| Compound | Symmetry | Functional | Remark | Calculated bandgap [eV] | experimental value |
|---|---|---|---|---|---|
| Ti2S3 | #15 | r2SCAN | - | 0.00 | - |
| VI2 | R-3m | HSE06 | - | 3.68 | - |
| Ni3Mn2V(PO4)6 | #146 | HSE06 | - | 0.00 | - |
| Cs3NbPoS3 | #160 | HSE06 | - | 2.86 | - |
| W3O7(PO4) | P212121 | HSE06 | - | 0.00 | - |
| monoclinic SiP2O7 | P21/c | HSE06 | - | 8.25 | - |
| HgGeSe | #12 | HSE06 | - | 0.00 | - |
| CePaO4 | R-3m | HSE06 | - | 2.19 | - |
| Tl2TeI6 | #14 | HSE06 | - | 2.06 | optical gap = 1.47 eV (optical) |
| Pr3AsS5Cl2 | #9 | HSE06 | 4f levels left out | 3.13 | - |
| Ba2H3Cl | #164 | HSE06 | - | 3.04 | - |
| Y4SnC2S | #187 | HSE06 | - | 0.00 | - |
| BaSrBiInO6 | #216 | HSE06 | - | 1.09 | - |
| Rb2SnCl4F2 | #12 | HSE06 | - | 4.79 | - |
| Rb2YBiSe4 | #10 | HSE06 | - | 2.42 | - |
| CeSeCl | #14 | HSE06 | - | 3.18 | - |
| Zr2RhIrAs2 | #6 | r2SCAN | - | 1.13 | - |
| Ce2InGe2 | #127 | r2SCAN | - | 0.00 | - |
| ScVO3 | #148 | r2SCAN+U | - | 1.17 | - |
| Ba2Ag4Zn3Sn | #115 | r2SCAN | - | 0.00 | - |
| Ra2SrPuO6 | #14 | r2SCAN | - | 0.90 | - |
| Y2FeIn | #123 | r2SCAN | - | 0.00 | - |
| LiAlMo2O8 | #2 | HSE06 | - | 5.15 | - |
| LiYZnP2 | P3m1 | HSE06 | - | 1.07 | - |
| KH2Br | Pmmn | r2SCAN+rVV10 | - | 5.55 | - |
| Li2TcF7 | #15 | HSE06 | - | 3.80 | - |
| LaRhAu2 | #123 | HSE06 | - | 0.00 | - |
| CuN2F2 | C2/m | HSE06 | - | 4.94 | - |
| C7H4AgNO2S2 | #14 | HSE06 | - | 2.58 | - |
| K2B2S7 | #15 | HSE06 | - | 3.73 | - |
| SrTi(BO3)2 | #148 | HSE06 | - | 4.83 | - |
| ScInWO6 | #163 | r2SCAN | - | 3.06 | - |